formula  symmetry  method  incompressibility [GPa]  experimental value
Na3Li3Cl4Br2  C2/m  PET-MAD-S 1.6 (machine-learned potential)  28  -
Cu2CdSnO4  C2/m  DFT (PBEsol)  122  -
SnSiGe2O8  #10  DFT (PBE)  209  -
Al2In3ScY2N8  #6  PET-MAD-S 1.6 (machine-learned potential)  191  -
SnGe3Si8  #1  PET-OMat-S (machine-learned potential)  74  -
Be6TeSe5  #8  GFN1-xTB (tight binding)  87  -
InSb (indium antimonide)  -  PET-MAD-S 1.6 (machine-learned potential)  44  bulk modulus = 46.9 GPa
Al4Ru3Ni  #229  PET-OMat-S (machine-learned potential)  188  -
Bi4Sb4S6Te5Se  Pm  MACE-MPA-0+D3(BJ) (machine-learned potential)  35  -
AlInGa2O6  R3  DFT (PBEsol)  205  -
Ti4LiNaO8  #216  GFN1-xTB (tight binding)  134  -
NiFe2Ru  #123  DFT (PBE)  142  -
HfNbN2  P-6m2  DFT (PBE)  286  -
Zn4Se2STe  #25  PET-MAD-S 1.6 (machine-learned potential)  59  -
NaLi2Sb  P63mc  DFT-LDA  28  -
GaAl5SbAs5  Pm  SevenNet-l3i5 (machine-learned potential)  61  -
Al2NP  R-3m  DFT (PBEsol)  151  -
Rh4ZnMgO8  #216  SevenNet-l3i5 (machine-learned potential)  167  -
In2S3  R-3c  DFT (PBEsol)  80  In2S3 (I41/amd): bulk modulus = 57 GPa (powder, 300 K, synchrotron X-ray diffraction in a diamond anvil cell)
Zn3Hg2S5  #160  Stillinger-Weber (force field)  86  -
Ga2In3P4As  #44  PET-OMAD-S+D3(BJ) (machine-learned potential)  72  -
cesium tin(IV) iodide double perovskite  -  MACE-MPA-0 (machine-learned potential)  9  -
Al2Hf5C3  #166  PET-MAD-S 1.6 (machine-learned potential)  142  -
Cu4ZnCaO6  #25  MACE-MPA-0 (machine-learned potential)  75  -
InAlSrS4  #40  PET-OMat-S+D3(BJ) (machine-learned potential)  38  -
MgGeO3 (magnesium metagermanate)  #8  MACE-MPA-0 (machine-learned potential)  108  MgGeO3 (ilmenite, R-3): bulk modulus = 187 GPa (powder, isothermal, K' assumed 4, cubic anvil press XRD)
Ti3Ta3Al2C4  P3m1  PET-OMAD-S (machine-learned potential)  168  -
CuAgLa2Si2  #187  MACE-MPA-0 (machine-learned potential)  59  -
GeSi9  #119  SevenNet-l3i5 (machine-learned potential)  89  -
CoRuSi2  #123  MACE-MPA-0 (machine-learned potential)  264  -
RbCsH2  #166  DFT (PBEsol)  12  -
Al4GaSc3N8  #166  PET-OMat-S (machine-learned potential)  223  -